First-principles data

At the r2SCAN+SOC level, CaZrBi2 (R-3m) (+2.4% uniaxial strain along [1-100]) shows a N(E) within ~0.2 eV of EF of 0.265 states/eV per atom and an avg. Fermi velocity vF of 5.090 10⁵ m/s. At the DFT-r2SCAN level, Pt₂Cu₃ (R3̄m) (-2.4% equibiaxial strain in (0001)) shows a N(E) within ~0.2 eV of EF of 0.331 states/eV per atom, an elastic strain energy of 19.24 meV per atom and an average in-plane stress (tensile positive) of -10.64 GPa. According to HSE12s, MoIr (P4/mmm) has a N(E) within ~0.2 eV of EF of 0.362 states/eV per atom and an avg. Fermi velocity vF of 9.642 10⁵ m/s. At the DFT-PBEsol level, L12 Fe₃Ge (+1.6% equibiaxial strain in (001)) shows a N(E) within ~0.2 eV of EF of 0.775 states/eV per atom, an avg. Fermi velocity vF of 2.382 10⁵ m/s, a spin polarization near the Fermi level of -63.86 %, a largest local magnetic moment (spin contribution) of 2.250 μB, an elastic strain energy of 2.454 meV per atom and an average in-plane stress (tensile positive) of 2.010 GPa. Experiment gives unstrained Fe3Ge (Pm-3m) an ordered moment of 2.2 μB (for Fe, magnetization and Mossbauer spectroscopy).